Task: estimate the MACE-MPA-0 (machine-learned potential) result for AgAu₅ in No. 123.
Answer: cell volume per atom 18 A^3/atom

Q: What does PET-OMat-S (machine-learned potential) give for HgCdS₂ in No. 31?
A: The cell volume per atom is 27 A^3/atom.

Task: estimate the DFT (PBEsol) result for Be₅HgCdS₇ in No. 160.
Answer: cell volume per atom 17 A^3/atom

Task: estimate the r2SCAN meta-GGA result for Cr₃VS₆ in No. 148 (remark: not the ground state).
Answer: cell volume per atom 18 A^3/atom

Q: What does r2SCAN meta-GGA give for InRh₂Mg in No. 225?
A: The cell volume per atom is 16 A^3/atom.

Q: What does PET-OMAD-S+D3(BJ) (machine-learned potential) give for MgCd4SeTe4 in R3m?
A: The cell volume per atom is 32 A^3/atom.

Q: What does r2SCAN meta-GGA give for Ni₃SnGe₂ in No. 191?
A: The cell volume per atom is 15 A^3/atom.

Task: estimate the r2SCAN meta-GGA result for AgAuSc₂ in No. 123.
Answer: cell volume per atom 20 A^3/atom

Q: What does r2SCAN meta-GGA give for GaZn₃Ba in No. 107?
A: The cell volume per atom is 22 A^3/atom.

Task: estimate the SOGGA result for chalcopyrite GaAgTe₂.
Answer: cell volume per atom 29 A^3/atom
When it is measured, the volume is 29.51 Å³/atom (diffraction).

Task: estimate the optPBE-vdW result for Hf3ZnAl2 in P4/mmm.
Answer: cell volume per atom 19 A^3/atom

Q: What does HSE12s give for Y5SbP4 in Immm?
A: The cell volume per atom is 24 A^3/atom.

Q: What does r2SCAN meta-GGA give for SnZnAs₂ in No. 160?
A: The cell volume per atom is 25 A^3/atom.
In the lab, SnZnAs2 (I-42d) shows a volume of 25.04 Å³/atom (diffraction).

Q: What does r2SCAN meta-GGA give for Si₅C₃ in No. 121 (-1.5% [001] uniaxial strain)?
A: The cell volume per atom is 12 A^3/atom.

Task: estimate the rMS-RPBEl result for Zr₂InScB₄ in No. 65.
Answer: cell volume per atom 15 A^3/atom

Q: What does r²SCAN+D3(BJ)-ATM give for Al₂GaIn₂Sb₅ in No. 160 (at 1 gigapascals)?
A: The cell volume per atom is 31 A^3/atom.

Q: What does optB88-vdW give for Heusler InPd₂Sc in No. 225?
A: The cell volume per atom is 18 A^3/atom.

Q: What does HSE06 hybrid DFT give for SnGaAlMgAs₄ in No. 82 (at 2 gigapascals)?
A: The cell volume per atom is 24 A^3/atom.

Task: estimate the HSE06+D3(BJ) result for HBiS₂ in No. 12.
Answer: cell volume per atom 22 A^3/atom

Q: What does WC give for Al2ScPd3 in P4/mmm?
A: The cell volume per atom is 15 A^3/atom.

Task: estimate the rVV10 result for MgTe in No. 166 (-1% [112̄0] uniaxial strain).
Answer: cell volume per atom 33 A^3/atom
When unstrained MgTe (P63mc) is measured, the volume is 32.42 Å³/atom (diffraction).

Task: estimate the vdW-DF-cx result for TlCdCsF₄ in No. 107.
Answer: cell volume per atom 20 A^3/atom

Q: What does DFT (PBEsol) give for CuPdLa₂Ge₂ in No. 187 (+2.4% [11̄00] uniaxial strain)?
A: The cell volume per atom is 22 A^3/atom.

Task: estimate the r²SCAN+rVV10 result for TiAu2 in I4/mmm.
Answer: cell volume per atom 17 A^3/atom
Measurements on TiAu2 (I4/mmm) find a volume of 16.74 Å³/atom (diffraction).